{"formula": "NaI (sodium iodide)", "sg": "Fm-3m, cubic", "xc": "revTPSS", "remark": "without LO-TO splitting", "highest phonon wavenumber at q = 0 (without LO–TO splitting) [cm⁻¹]": 114, "measured": "NaI (Fm-3m): highest zone-centre phonon 115 cm⁻¹ (film, far-infrared transmission)"}
{"formula": "Ni2Mo3O8 (nickel molybdenum oxide)", "sg": "P6_3mc, hexagonal", "xc": "HSE06+D3", "remark": "D3 may have made this false", "lattice parameter a [Å]": 5.675, "c-axis lattice parameter [Å]": 9.859, "measured": "a = 5.757, c = 9.88 Å (300 K, powder diffraction)"}
{"formula": "K2Hg3Sn2S8 (potassium mercury tin sulfide)", "sg": "Aea2, orthorhombic", "xc": "AM05", "lattice parameter a [Å]": 19.829, "unit-cell parameter b [Å]": 9.951, "c-axis lattice parameter [Å]": 8.788, "measured": "a = 19.563, b = 9.853, c = 8.467 Å (293 K, diffraction, on the paper's own axes)"}
{"formula": "rhombohedral Bi", "sg": "R-3m", "xc": "optB86b-vdW", "lattice parameter a [Å]": 4.563, "c-axis lattice parameter [Å]": 11.765, "measured": "a = 4.546, c = 11.862 Å (rhombohedral layered (hexagonal setting), single crystal, 300 K, X-ray diffraction)"}
{"formula": "1T-NiTe2", "sg": "P-3m1", "xc": "r²SCANh", "net spin moment [μB per atom]": 0.1}
{"formula": "NiO", "sg": "Fm-3m", "case": "on the r2SCAN+U structure", "xc": "G0W0 from HSE06", "calculated minimum direct band gap [eV]": 5.37, "measured": "NiO (R-3m): band gap 4.0 eV (powder, O K-edge x-ray emission and absorption)"}
{"formula": "SbSeI", "sg": "Pnma, orthorhombic", "case": "using the r2SCAN-rVV10 relaxed structure", "xc": "an optimally tuned hybrid with spin-orbit coupling", "calculated VBM–CBM gap [eV]": 2.0, "measured": "band gap 1.7 eV"}
{"formula": "double perovskite Ba2MgWO6", "sg": "Fm-3m", "xc": "PBE+U", "optical dielectric constant": 4.43}